DFT results

MnGeS2 (space group C2/m) (-1.5% biaxial strain in the (001) plane) was studied in LDA (VWN)+U, where its magnetic moment equals 0.00 μ_B/atom.
HfMoSi (space group Pnma) (+1.12% shear deformation between [100] and [010]) was studied in MACE-MPA-0 (machine-learned potential), where its E_strain equals 0.889 meV per atom and its shearing stress (τ) equals 1.542 GPa.
GeSi3C4 (space group P3m1) was studied in PBE, where its shear modulus (VRH average) equals 175.2 GPa, its E_VRH equals 407.9 GPa, its elastic stiffness c11 equals 460.1 GPa, its elastic stiffness c12 equals 99.17 GPa and its elastic stiffness c13 equals 50.18 GPa.
CdSnSSe (space group P4/mmm) (on the lattice of PbSnSSe) was studied in PBE (remark: without LO-TO splitting), where its highest optical phonon frequency at Γ equals 102 cm^-1.
Within PBE, In4GaP3Sb2 (space group Cm) (remark: doubtful: it includes the strain energy of another functional's geometry) is found to have a ΔHf of -0.15 eV atom⁻¹.
HfZr2TiN4 (space group F222) was studied in BLYP, where its atomic volume equals 11.9 A^3/atom.
GeI2 (space group P4_2/mnm) was studied in PBE, where its density ρ equals 4.713 g cm⁻³, its average nearest-neighbor distance ⟨dNN⟩ equals 3.014 Å, its lattice parameter along the a axis equals 7.221 Å, its cell parameter along the c axis equals 4.412 Å and its mean distance between the germanium site and the 6 closest atoms equals 3.027 Å.
WMoSe6 (space group P4/mmm) was studied in r2SCAN, where its ΔHf equals 0.17 eV atom⁻¹.
Within r2SCAN+D3(BJ), ZrSnS4 (space group P-3m1) is found to have an atomic volume of 22.8 A^3/atom.
Within WC, a 2D sheet of BP is found to have a CBM depth below vacuum of 4.29 eV.
Within PET-OMAD-S (machine-learned potential), CaFCl (space group F-43m) is found to have an atomic volume of 19.1 A^3/atom. Measurements on CaFCl (P4/nmm) find a volume of 17.23 Å³/atom (diffraction).
KLaHf2O6 (space group Pmm2) was studied in r2SCAN (remark: doubtful: it includes the strain energy of another functional's geometry), where its ΔHf equals -3.65 eV atom⁻¹.
RuCuAl4 (space group P4/mmm) was studied in PET-OMAD-S (machine-learned potential), where its lowest optical-branch frequency at the BZ center (negative for an imaginary mode) equals 114.7 cm^-1.
Cs2Mn3GeF12 (space group R-3m) was studied in PBE+U, where its lattice parameter along the a axis equals 7.627 Å and its cell parameter along the c axis equals 19.13 Å.
Within PBEsol, BaNb2Bi2O11 (space group R-3m) (remark: doubtful) is found to have a hole effective mass (harmonic mean over directions) of 4.648 mₑ.
CdGa2O4 spinel (uniaxial [110] strain of +1%) was studied in PBE, where its atomic volume equals 11.9 A^3/atom.
YAg2 (space group P6/mmm) was studied in MACE-MPA-0 (machine-learned potential), where its lowest optical-branch frequency at the BZ center (negative for an imaginary mode) equals 64.40 cm^-1.
Sr4AlSbO8 (space group C2/m) was studied in PBE, where its atomic volume equals 14.0 A^3/atom.
Within r2SCAN, layered hexagonal ScN is found to have a calculated lowest direct band-gap energy E_dir of 1.552 eV. When ScN (rock-salt, Fm-3m) is measured, the smallest direct gap is 2.1 eV.
Within PBE, Cs6OI4 (space group R-3c) (remark: without LO-TO splitting) is found to have a highest optical phonon frequency at Γ of 191 cm^-1.
Within PBEsol, Pt3Zn3Sn2 (space group P-6m2) ((0001)-plane biaxial strain: +1.5%) (remark: doubtful) is found to have an electronic DOS in a window of about ±0.2 eV centered on the Fermi energy of 0.370 states/eV per atom.
fluorite-type CoSi2 (at a pressure of 4 GPa) was studied in PBEsol, where its electronic DOS in a window of about ±0.2 eV centered on the Fermi energy equals 0.329 states/eV per atom, its average Fermi velocity equals 7.761 10⁵ m/s and its enthalpy relative to the P-3m1 phase equals -283.4 meV per atom.
Hf4PtSi3 (space group Pm) (+1.5% biaxial strain in the (001) plane) was studied in LDA, where its electronic DOS in a window of about ±0.2 eV centered on the Fermi energy equals 0.598 states/eV per atom.
Within r2SCAN, Ru2CoNiSi8 (space group R3m) is found to have an electronic DOS in a window of about ±0.4 eV centered on the Fermi energy of 0.334 states/eV per atom.